Relaxed structures from a DFT study of Pd on Sb's site in Sb2Te3 (R-3m)

They can include metastable forms and reference structures, such as a clean host or a free molecule. Learned potentials proposed many of the starting structures, and made any amorphous part.

A periodic cell (PdSb19Te30, charge -1), relaxed in DD-RSH-CAM:
50
Lattice="10.7161 -3.7122 0 -4.2864 2.4748 -10.3073 0 14.8487 0" pbc="T T T"
Te -2.145 6.192 -10.27
Te 2.135 6.154 -10.306
Te 6.409 6.188 -10.298
Te 4.111 2.349 -10.117
Te 0.204 2.361 -10.122
Pd 2.149 1.284 -8.548
Sb 0.023 12.395 -8.384
Sb 4.279 12.395 -8.384
Sb -2.045 16.103 -8.374
Sb 6.366 1.264 -8.339
Sb -2.179 8.685 -8.316
Sb 2.125 8.657 -8.34
Sb 6.418 8.713 -8.327
Sb 0.044 4.941 -8.183
Sb 4.206 4.933 -8.226
Te 0.301 14.988 -6.974
Te 3.982 0.153 -6.942
Te 2.122 11.155 -6.684
Te 6.391 11.175 -6.656
Te -2.135 3.677 -6.582
Te 6.391 3.714 -6.601
Te -0.048 7.487 -6.601
Te 4.267 7.467 -6.628
Te -2.152 11.213 -6.634
Te 2.112 3.81 -6.548
Te 6.448 -1.242 -3.723
Te 6.436 6.066 -3.74
Te 2.144 6.159 -3.666
Te -0.01 9.855 -3.668
Te 4.281 9.884 -3.678
Te 8.616 9.896 -3.721
Te 2.163 13.613 -3.659
Te 4.315 2.429 -3.629
Te 8.615 2.402 -3.648
Te 0.094 2.451 -3.583
Sb 8.595 -2.499 -1.982
Sb 6.459 1.235 -1.981
Sb 4.313 4.961 -1.976
Sb 8.5 4.953 -1.981
Sb 2.105 8.645 -1.951
Sb -0.011 12.366 -2.005
Sb 4.277 12.363 -2.01
Sb 2.165 1.244 -1.909
Sb 0.046 4.996 -1.9
Sb 6.419 8.741 -1.943
Te 6.451 11.052 -0.13
Te 4.276 7.4 -0.011
Te 8.555 7.406 -0.027
Te 2.139 11.143 -0.027
Te 0.002 14.845 -0.019

A periodic cell (PdSb19Te30, charge -2, net moment 1 μB), relaxed in DD-RSH-CAM:
50
Lattice="10.7161 -3.7122 0 -4.2864 2.4748 -10.3073 0 14.8487 0" pbc="T T T"
Te -2.143 6.184 -10.279
Te 6.416 6.18 -10.301
Te 0.134 2.394 -10.205
Te 4.16 2.382 -10.182
Pd 2.144 1.305 -8.401
Sb 2.129 8.671 -8.353
Sb 0.022 12.417 -8.382
Sb 4.29 12.41 -8.353
Sb -2.049 16.068 -8.37
Sb 6.376 1.236 -8.324
Sb 4.228 4.934 -8.264
Sb -2.178 8.685 -8.316
Sb 6.418 8.678 -8.348
Sb 0.032 4.931 -8.235
Te 4.091 0.088 -6.858
Te 0.17 14.904 -6.881
Te 2.119 3.664 -6.7
Te 2.116 11.167 -6.668
Te 6.41 11.153 -6.676
Te -2.142 3.675 -6.608
Te 6.397 3.709 -6.601
Te -0.029 7.467 -6.609
Te 4.244 7.451 -6.633
Te -2.168 11.192 -6.642
Te 6.442 -1.239 -3.718
Te 8.611 2.411 -3.658
Te 2.136 6.116 -3.664
Te 6.436 6.119 -3.7
Te 0.012 9.865 -3.707
Te 4.283 9.889 -3.682
Te 8.6 9.926 -3.709
Te 2.162 13.636 -3.669
Te 4.334 2.442 -3.631
Te 0.079 2.478 -3.596
Sb 8.609 -2.453 -1.974
Sb 6.467 1.228 -1.972
Sb 4.301 4.976 -1.975
Sb 8.515 4.968 -1.983
Sb 2.108 8.62 -1.991
Sb -0.011 12.389 -2.03
Sb 4.282 12.392 -1.997
Sb 2.224 1.235 -1.862
Sb -0.027 4.917 -1.874
Sb 6.424 8.811 -1.903
Te 6.434 3.694 -0.002
Te 4.28 7.415 -0.016
Te 8.555 7.418 -0.035
Te 2.127 11.127 -0.033
Te 6.439 11.173 -0.041
Te 0 14.846 -0.029

A periodic cell (PdSb19Te30, charge -3), relaxed in DD-RSH-CAM:
50
Lattice="10.7161 -3.7122 0 -4.2864 2.4748 -10.3073 0 14.8487 0" pbc="T T T"
Te -0.002 9.902 -10.303
Te -2.126 13.634 -10.296
Sb 4.254 4.89 -8.356
Sb -2.161 8.642 -8.36
Sb 2.125 8.636 -8.374
Sb 6.363 1.164 -8.255
Sb 6.425 8.704 -8.333
Sb 0.023 12.423 -8.323
Sb 4.314 12.432 -8.268
Sb 0.124 4.778 -8.21
Sb -1.9 16.052 -8.24
Pd 0.725 2.016 -7.998
Te 4.243 0.019 -6.698
Te 4.255 7.393 -6.698
Te -0.041 7.47 -6.657
Te -2.177 11.154 -6.663
Te -2.147 3.715 -6.56
Te 6.402 3.707 -6.62
Te 2.12 11.146 -6.647
Te 6.381 11.121 -6.628
Te 2.218 3.746 -6.55
Te 0.026 14.767 -6.512
Te 6.462 -1.282 -3.753
Te -0.003 2.473 -3.677
Te 4.309 2.458 -3.668
Te 8.62 2.47 -3.702
Te 6.44 6.165 -3.682
Te 0.03 9.905 -3.681
Te 4.313 9.873 -3.697
Te 8.595 9.893 -3.673
Te 2.162 13.601 -3.706
Te 2.163 6.195 -3.647
Sb 8.607 -2.478 -1.964
Sb 6.49 1.216 -2.015
Sb 2.124 1.267 -1.957
Sb 4.256 4.956 -1.991
Sb 8.524 4.962 -2.002
Sb 2.144 8.641 -1.972
Sb 0.006 12.383 -1.987
Sb 4.324 12.359 -2.008
Sb 6.445 8.762 -1.893
Sb -0.048 4.909 -1.84
Te 4.317 0.005 -0.192
Te 0.004 0.009 -0.022
Te 8.554 -0.02 -0.034
Te 2.137 3.711 -0.03
Te 6.434 3.677 -0.027
Te -0.001 7.431 -0.019
Te 8.564 7.421 -0.02
Te 6.438 11.157 -0.048

A periodic cell (PdSb19Te30, charge -1, net moment 2 μB), relaxed in DD-RSH-CAM:
50
Lattice="10.7161 -3.7122 0 -4.2864 2.4748 -10.3073 0 14.8487 0" pbc="T T T"
Te -2.146 6.202 -10.277
Te 2.148 6.177 -10.297
Te 6.43 6.186 -10.287
Te 2.154 13.713 -10.272
Te 0.087 2.421 -10.237
Te 4.188 2.419 -10.225
Pd 2.132 1.206 -8.555
Sb 0.026 12.408 -8.358
Sb 4.279 12.402 -8.355
Sb -2.094 16.063 -8.356
Sb 6.379 1.226 -8.303
Sb 0.017 4.899 -8.294
Sb 4.256 4.918 -8.317
Sb -2.145 8.664 -8.293
Sb 2.139 8.657 -8.326
Sb 6.438 8.674 -8.312
Te 2.125 3.446 -6.878
Te 0.143 14.924 -6.861
Te 4.094 0.1 -6.839
Te -2.16 3.691 -6.609
Te 6.404 3.717 -6.604
Te -0.005 7.432 -6.605
Te 4.254 7.435 -6.633
Te -2.152 11.197 -6.611
Te 2.122 11.176 -6.645
Te 6.406 11.163 -6.647
Te 6.44 -1.221 -3.737
Te 6.449 6.19 -3.653
Te 0.016 9.874 -3.682
Te 4.296 9.896 -3.69
Te 8.598 9.915 -3.706
Te 2.167 13.628 -3.672
Te 0.048 2.5 -3.604
Te 4.321 2.486 -3.625
Te 8.6 2.453 -3.649
Te 2.135 6.144 -3.622
Sb 8.6 -2.46 -1.995
Sb 6.449 1.242 -1.973
Sb 8.547 4.967 -1.954
Sb 2.119 8.65 -1.962
Sb -0.002 12.386 -1.994
Sb 4.295 12.383 -2.019
Sb 2.196 1.231 -1.905
Sb -0.038 4.94 -1.867
Sb 4.276 4.979 -1.934
Sb 6.431 8.735 -1.948
Te -0.004 0.014 -0.03
Te 4.287 7.421 -0.001
Te 8.563 7.432 -0.017
Te 2.133 11.144 -0.021
